Simulation summary

C14 Fe2Ta | PBE | N(E) within ~0.4 eV of EF: 1.289 states/eV per atom | spin polarisation in the vicinity of the Fermi level: -10.22 % | largest local magnetic moment (spin contribution): 1.363 Bohr magnetons
nitratine (NaNO3) (No. 167), biaxial ε∥ = +0.75%, (11-20) plane | LDA | effective mass of electrons: 2.42 m_e
L10 FeNi, ε_biax = -4.5% in the (001) plane, all other strains zero | PET-OMat-S (machine-learned potential) (remark: without LO-TO splitting) | highest-frequency Γ mode without LO–TO splitting: 316 cm-1
WCo2Al (Fm-3m), spins ferromagnetic | PBEsol | volume per atom: 12.4 Å³ per atom
Si-III, biaxial ε∥ = +1%, (001) plane | SCC-DFTB (tight binding) (remark: without LO-TO splitting) | highest-frequency Γ mode without LO–TO splitting: 462 cm-1; vs observed: unstrained Si (Fd-3m): highest zone-centre phonon = 520 cm⁻¹ (Raman scattering)
B4N3P (No. 25) | r²SCAN | effective mass of electrons: 0.61 m_e
Sn5MgO6 (No. 6), at a pressure of 5 GPa | r²SCAN+D3(BJ) | volume per atom: 16.1 Å³ per atom
Sr2GeSi2O8 (No. 100) | r²SCAN | effective mass of electrons: 0.42 m_e
TiNbPb2O6 (No. 123) | PBE | volume per atom: 13.1 Å³ per atom
BaPSe3 (P21/c) | HSE06@PBE | calculated bandgap energy: 3.01 eV
NbSiC2 (No. 156) | SevenNet-0 (machine-learned potential) | elastic modulus C44: 51.74 GPa | ν_VRH: 0.360 | vL (polycrystal): 7.719 km s⁻¹ | transverse sound velocity vt of the polycrystalline aggregate: 3.607 km s⁻¹ | Debye temperature from elastic wave velocities: 524.4 K
PbRuSr2O6 (No. 123) | PBEsol | density ρ: 6.975 g/cc | nearest-neighbor distance averaged over all atoms: 2.159 angstrom | lattice constant a: 4.084 angstrom | lattice parameter c: 8.271 angstrom | Sr-site bond length averaged over the 12 nearest neighbours: 2.901 angstrom
NbTi3N4 (No. 139), biaxial ε∥ = +1%, (110) plane | CHGNet 0.3.0 (machine-learned potential) | elastic strain energy: 1.430 meV/atom | average of the two in-plane principal stresses (tension taken as positive): 2.324 GPa
Sc4YN5 (No. 87), biaxial ε∥ = -2%, (110) plane | PET-MAD-S 1.6 (machine-learned potential) | volume per atom: 11.6 Å³ per atom
Rh2YSi2 (No. 139), at a pressure of 6 GPa | PBEsol+SOC | N(E) within ~0.2 eV of EF: 0.426 states/eV per atom
Mg2SiO4 (Fd-3m), +2% uniaxial strain along [001] | PBEsol | density ρ: 3.511 g/cc | nearest-neighbor distance averaged over all atoms: 1.785 angstrom | shortest bond length from O to its first coordination sphere: 1.676 angstrom | longest O bond length in the first coordination shell: 1.676 angstrom | mean ε_trans: -0.485 %; vs observed: unstrained Mg2SiO4 (ringwoodite, Fd-3m): density = 3.563 g/cm³
ZrW3Si5 (No. 8) | r²SCAN | calculated bandgap energy: 0.00 eV
anatase TiO2, biaxial ε∥ = +1.2%, (001) plane | PBEsol | effective mass of electrons: 0.56 m_e; vs observed: unstrained TiO2 (anatase, I41/amd): electron mass = 1 m_e (smallest effective mass, slightly oxygen-deficient)
AlCo2Ir (No. 123) | PBEsol (remark: without LO-TO splitting) | highest-frequency Γ mode without LO–TO splitting: 313 cm-1
AgBaAs (No. 194), -1.5% [0001] uniaxial strain | PBE | volume per atom: 28.2 Å³ per atom; vs observed: unstrained AgBaAs (P63/mmc): volume = 27.32 Å³/atom (diffraction)
Au2Ag2SSe (No. 38) | PBE | volume per atom: 23.8 Å³ per atom
BSb, two-dimensional structure, in-plane strain: +2%, biaxial | LDA | calculated minimum direct band gap: 0.346 eV
Sb2S3, two-dimensional structure | LAK | valence band maximum below the vacuum level: 5.47 eV
ottemannite Sn2S3, biaxial ε∥ = +1%, (010) plane | rVV10 | volume per atom: 24.9 Å³ per atom; vs observed: unstrained Sn2S3 (Pnma): volume = 23.28 Å³/atom (diffraction)